Calculated properties

We ran PBEsol on r²SCAN geometries on Co at the C position (Co$_\text{C}$) in CMo (space group P$\bar{6}$m2) (chemical-potential range limited by precipitation of the pure elements or by vacancies forming spontaneously, without other compounds as competing phases) (remark: not checked against measurements) and found that its solution energy (Mo-rich, Co from bulk Co) is 4.47 eV and its solution energy (C-rich, Co from bulk Co) is 4.92 eV. We ran rev-vdW-DF2 on SiBrI* dissociation to SiBr* + I* over Si-terminated TiSi(210) (lattice constants b < c < a) (remark: this method missed its lab check) and found that its activation barrier from the adsorbed reactant is 0.13 eV. We ran r²SCAN-D4//PBE0-D3(BJ) on the gas-phase reaction GeEt2 → GeHEt + C2H4 (remark: not checked against measurements; the saddle lies below the separated products) and found that its activation enthalpy at 298 K (one step) is 48.3 kJ/mol. When the dissociation of MoFCl$_2$ into MoCl$_2$ and F in the gas phase is calculated with r²SCAN-D4//ωB97X-D3(BJ) (remark: not checked against measurements), the bond dissociation energy at 0 K is 5.29 eV. We ran PBEsol + Boltzmann transport with a constant mean free path on Y2CoGa8 (space group P4/mmm) (r2SCAN structure) (remark: the same calculation in r2SCAN missed its lab check; so anisotropic that a polycrystal's value can lie far from the mean) and found that its ordinary weak-field Hall coefficient at 295 K (negative if electron-like) (field along a) is -2.86 ×10⁻¹⁰ m³/C, its ordinary weak-field Hall coefficient at 295 K (negative if electron-like) (field along c) is -3.11 ×10⁻¹⁰ m³/C and its ordinary weak-field Hall coefficient at 295 K (negative if electron-like) (averaged over directions) is -2.94 ×10⁻¹⁰ m³/C. We ran r²SCAN+rVV10 on a free-standing (100) film of 6 cation layers cut from monoclinic (P21/c) HfO2 (with 1 × (O replaced by 2 Cl) on each face per 27 Å² cell) (remark: not checked against measurements) and found that its mean cation Bader charge in cation layer 1 (counted from the surface, mean of both faces) is 2.55 e, its mean cation Bader charge in cation layer 2 (counted from the surface, mean of both faces) is 2.65 e and its mean cation Bader charge in cation layer 3 (counted from the surface, mean of both faces) is 2.65 e. We ran r²SCAN+rVV10 on cation-anion co-doped bulk AlN in the graphite-like hexagonal phase (sheets held planar, Ti replacing 4.17% of cations and C replacing 4.17% of anions) (σ = 0, single SQS configuration, Al$_{46}$Ti$_2$C$_2$N$_{46}$) (remark: not checked against measurements) and found that its energy relative to the wurtzite phase is 194.2 meV per formula unit. When interstitial H near the interface of Si$_{0.5}$Ge$_{0.5}$ strained to Si(001) (6.8 Å into the Si from interface 1, bonded to 2 Si at charge +1, bonded to 1 Si at charge -1, Fermi level at the VBM of Si0.5Ge0.5, against H2 molecules) is calculated with DFT (r2SCAN) (remark: one site in one model; not checked against measurements), the formation energy (charge +1) is 1.55 eV, the formation energy (charge 0) is 1.68 eV and the formation energy (charge -1) is 1.69 eV. When a gain peak (mostly the Ge-H stretch of GeH bonded to three Ge) in the infrared difference spectrum (after less before, reacting groups only, field normal to the surface, 20 cm-1 line width) of the step GeH3* → GeH* + H2(g) (at two bonded surface atoms (Ge-GeH3 and Ge-H)) on H-terminated Ge(110) (apart from the reaction site) (cell covering 1.4 square nanometres) is calculated with r²SCAN+rVV10 (remark: not checked against measurements; this method's intensities are noisy on Si and Ge, and weak ones by twofold or more; the product may have lower forms), the infrared intensity gained (per cell, as that of one line of the same height) is 5.3 km/mol. We ran LAK on r²SCAN geometries on an O atom (bonded to 2 Ga and 2 Zn; 2.70 Å from the defect) at an O vacancy holding two H (charge +2; as one H on metal and a hydroxyl; the missing O was bonded to 2 Ga and 1 Zn; nearest metals Ga at 1.8 Å, Zn at 1.9 Å, Ga at 2.0 Å, Ga at 3.2 Å and Ga at 3.4 Å) in In-Ga-Zn oxide (amorphous, 1:1:4 metal atomic ratio) (remark: such values missed their lab check; a learned potential made the glass) and found that its quadrupole coupling C_Q of ¹⁷O is 3.90 MHz. When SiClI$_3$(ads) on Si-terminated MoSi$_2$(112), tetragonal phase is calculated with optB88-vdW//rev-vdW-DF2 (remark: the same calculation in rev-vdW-DF2 missed its lab check on binding energies; an adsorbate has partly split), the harmonic free energy of adsorption at 10 Pa (200 °C) is -0.81 eV, the harmonic free energy of adsorption at 10 Pa (300 °C) is -0.56 eV and the harmonic free energy of adsorption at 10 Pa (400 °C) is -0.32 eV. When a Ga atom (with a share of the trapped electrons; neighbours O at 1.93, 1.99, 2.01 and 2.08 Å; nearest metal Zn at 2.39 Å; 2.26 Å from the defect) at an O vacancy holding one H (charge -1; as H on metal; the missing O was bonded to 1 Ga and 3 Zn; nearest metals Zn at 1.4 Å, Zn at 1.9 Å, Zn at 2.0 Å, Ga at 2.3 Å and Zn at 3.3 Å) in gallium zinc oxide (amorphous, 1 Ga per 5 Zn) is calculated with HSE06 ΔSCF on r²SCAN geometries (remark: not checked against measurements; a learned potential made the glass; it may ionize in a larger cell; metals trap two of the electrons, and in HSE06 such forms are almost never as stable as charge +1; without the cell's charged background, about 0.2 eV higher per unit of positive charge), the core-level Ga 2p binding-energy shift (relative to its element's mean in the defect-free film) is -0.94 eV. We ran HSE06-D3(BJ)//r²SCAN+rVV10 with a ωB97M-V cluster correction on the reaction H* + H* → H2(g) (recombinative desorption) at the two atoms of one dimer (Si-H and Si-H) on Si(001)-(2×1):H with one C atom at the nearest non-bonded equivalent top-layer site to the reaction site (cell cross-section 2.36 nm² parallel to the surface) (remark: r2SCAN+rVV10 missed its lab check on barriers) and found that its activation barrier is 2.83 eV and its reverse barrier (from the adsorbed products) is 0.61 eV. When BHOC(CH3)(CHC(CH3)(O)) adsorbed on Rh(211) is calculated with optB88-vdW//rev-vdW-DF2 (remark: the same calculation in rev-vdW-DF2 missed its lab check; a bond is so stretched that an adsorbate may be little more than its pieces; some starts fell apart, so it may be short-lived), the formation energy (against BH3(g), H2O(g), CH4(g) and H2(g)) is 1.38 eV. When the ligand exchange [WO$_2$(OH)$_2$(H$_2$O)$_2$] + Cl⁻ + H⁺ ⇌ [WO$_2$Cl(OH)(H$_2$O)$_2$] + H$_2$O in water is calculated with PBE0-D3(BJ)/SMD//B3LYP-D4 with no outer waters and a literature proton hydration energy (remark: not checked against measurements, and ωB97M-V/SMD's mean absolute error on binding constants is 8.1 log units), the log10 of the equilibrium constant at 25 °C is 6.3. When Sr4Bi3 (space group I-43d) is calculated with DFT (r2SCAN) (remark: without dispersion, so weakly bound layers or chains may lie too far apart), the lattice constant a is 10.169 Å. In the lab, it shows a = 10.101 Å (diffraction).